Computed values

Formula, Symmetry, Case, Method, Remark, Result, experiment
L12 Pd3Sn, Pm-3m, at 300 K, r²SCAN, -, median mean free path (MFP) of heat-conducting phonons 4.8 nm; median v_g of heat-carrying phonons 2.0 km/s; median phonon scattering time for heat-carrying modes 2.3 ps, -
orthorhombic Cu3TaSe2S2, No. 35, -, r²SCAN, signs depend on the cell's orientation, piezoelectric modulus e15 0.09 C/m2; piezoelectric modulus e24 -0.13 C/m2; piezoelectric modulus e31 0.07 C/m2; piezoelectric modulus e32 -0.13 C/m2; piezoelectric modulus e33 -0.01 C/m2, -
plumboselite (Pb3O2(SeO3)), -, -, r²SCAN and r²SCAN+rVV10, signs depend on the cell's orientation, r33 (ionic) -1.50 pm/V; r23 (ionic) -1.56 pm/V; r42 (ionic) -0.27 pm/V; r13 (ionic) 1.02 pm/V; r51 (ionic) 0.86 pm/V, -
Rb3Er(PO4)2, P-3m1, electrons, r²SCAN+SOC, -, 300 K Seebeck coefficient when doped to 1e+18 carriers per cubic centimeter -393 μV K⁻¹; 300 K Seebeck coefficient when doped to 1e+19 carriers per cubic centimeter -203 μV K⁻¹; 300 K Seebeck coefficient when doped to 1e+20 carriers per cubic centimeter -63 μV K⁻¹, -
ZrMoO5, C2/c, electrons, HSE06+SOC, -, 300 K Seebeck coefficient when doped to 1e+18 carriers per cubic centimeter -529 μV K⁻¹; 300 K Seebeck coefficient when doped to 1e+19 carriers per cubic centimeter -333 μV K⁻¹; 300 K Seebeck coefficient when doped to 1e+20 carriers per cubic centimeter -156 μV K⁻¹; 300 K Seebeck coefficient when doped to 1e+21 carriers per cubic centimeter -60 μV K⁻¹, -
triclinic GdRuO4, No. 2, at a temperature of 300 K, r²SCAN, -, 50% thermal conductivity accumulation frequency at 100 nm grain size 70 cm^-1; 90% thermal conductivity accumulation frequency at 100 nm grain size 238 cm^-1, -
rhombohedral Mn2FeNbO6, No. 146, -, r²SCAN+U and HSE06, -, frequency of the strongest IR mode 334 cm^-1; intensity of the strongest infrared line 3522 km/mol; total infrared absorption intensity 12250 km/mol; maximum polar-mode LO frequency ω_LO 771 cm^-1, -
monoclinic AlPoBr, No. 14, at a temperature of 300 K, r²SCAN+rVV10, -, κ_lat 1.0 W/m-K; phonon thermal conductivity of the isotopically pure crystal 1.0 W/m-K; lattice thermal conductivity κ_L for 100 nm grains 0.83 W/m-K; lattice thermal diffusivity α_L 0.90 mm²/s; volumetric heat capacity at constant volume 1.15 MJ/(m³ K); anharmonic phonon linewidth as a percentage of phonon frequency (weighted by heat capacity) 1.9, -
orthorhombic ScAu3, No. 59, -, r²SCAN, -, pressure dependence ∂ν_i/∂P of the highest-frequency vibration 3.5 cm-1/GPa; Grüneisen constant of the highest-frequency vibration 2.21; minimum mode Grüneisen parameter for frequencies at or above 50 cm-1 2.19; modulus of volume elasticity 133 GPa, -
cotunnite-type CaH2, No. 62, -, r²SCAN, -, atomic volume 11.8 Å3/atom, "volume = 12.25 Å³/atom (150 K, diffraction)"
tetragonal NbW6Mo, No. 123, -, r²SCAN, -, temperature coefficient of resistivity at room temperature 0.37 % per K; electrical resistivity at 77 K 0.72 μΩ cm; 300 K resistivity of a 8 nm line along the most conductive of the three axes 20 μΩ cm; current-weighted carrier mean free path ℓ (300 K) 21 nm; Drude relaxation time at room temperature 20 fs; electronic thermal conductivity from the Wiedemann–Franz law at room temperature 120 W/m-K, -
cubic ordered Ge0.125Si0.875, No. 215, electrons, HSE06+SOC, -, 600 K Seebeck coefficient when doped to 1e+18 carriers per cubic centimeter -528 μV K⁻¹; 600 K Seebeck coefficient when doped to 1e+19 carriers per cubic centimeter -337 μV K⁻¹; 600 K Seebeck coefficient when doped to 1e+20 carriers per cubic centimeter -181 μV K⁻¹; 600 K Seebeck coefficient when doped to 1e+21 carriers per cubic centimeter -85 μV K⁻¹, -